We ran HSE12s on ZrV<sub>2</sub>Ru<sub>3</sub> [P4/mmm] and found that its computed E<sub>gap</sub> is 0.00 eV.
When LuScB<sub>2</sub>O<sub>6</sub> [R-3] (+1% uniaxial strain parallel to [0001]) is calculated with HSE06+BSE (remark: doubtful), the binding energy of the lowest zero-momentum exciton is 1.000 eV, the lowest optically allowed excitonic transition energy is 5.568 eV and the refractive index at 589 nm including excitonic effects is 1.913.
Experiment gives BaAl2O4 (P63) a refractive index of 1.683 (at 589 nm). When BaAl<sub>2</sub>O<sub>4</sub> [P6<sub>3</sub>22] is calculated with r²SCAN+D3(BJ), the one-third of the trace of the high-frequency dielectric tensor is 2.866, the n<sub>∞</sub> (orientational average) is 1.693 and the signed birefringence (n<sub>ε</sub> − n<sub>ω</sub>) is 0.010.
We ran r2SCAN meta-GGA on Ti<sub>2</sub>VPd [P4<sub>2</sub>/mmc] and found that its lowest optical phonon frequency at Γ (imaginary shown as negative) is 138.6 cm^-1.
We ran HSE06 hybrid DFT on TiMo4AlC2 [P-6m2] and found that its average volume per atom is 13.3 A^3/atom.
When LiZn<sub>2</sub>AlO<sub>4</sub> [I-42m] is calculated with r²SCAN+D3(BJ), the lowest optical phonon frequency at Γ (imaginary shown as negative) is 160.5 cm^-1, the one-third of the trace of the high-frequency dielectric tensor is 3.300, the n<sub>∞</sub> (orientational average) is 1.817 and the signed birefringence (n<sub>ε</sub> − n<sub>ω</sub>) is -0.001.
We ran WC on GaPO<sub>2</sub>S<sub>2</sub> [P1] and found that its electron effective mass is 1.00 m_e.
As measured, MoTe2 (P21/m) has a formation enthalpy of -84 kJ/mol (powder, 298.15 K, quoted from O'Hare and Hope). We ran RPA@r²SCAN on 3R-MoTe2 [R3m] and found that its formation energy from the elements is -0.34 eV/atom.
We ran PET-OMat-S+D3(BJ) (machine-learned potential) on GaBAsSb [I2<sub>1</sub>2<sub>1</sub>2<sub>1</sub>] and found that its formation energy from the elements is 0.11 eV/atom.
When Nb<sub>2</sub>Pd<sub>3</sub> [Immm] (-3% uniaxial strain parallel to [010]) is calculated with OFR2, the mean density of states in a window of roughly ±0.2 eV centred on E<sub>F</sub> is 0.726 states/eV per atom.
In the lab, Sr2Ta2O7 (Cmc21) shows a volume of 13.84 Å³/atom (diffraction). When Sr<sub>2</sub>Ta<sub>2</sub>O<sub>7</sub> [Cmcm] is calculated with r2SCAN meta-GGA, the average volume per atom is 14.0 A^3/atom.
When TlSrBr<sub>3</sub> [R3c] is calculated with DFT-LDA, the electron effective mass is 1.44 m_e.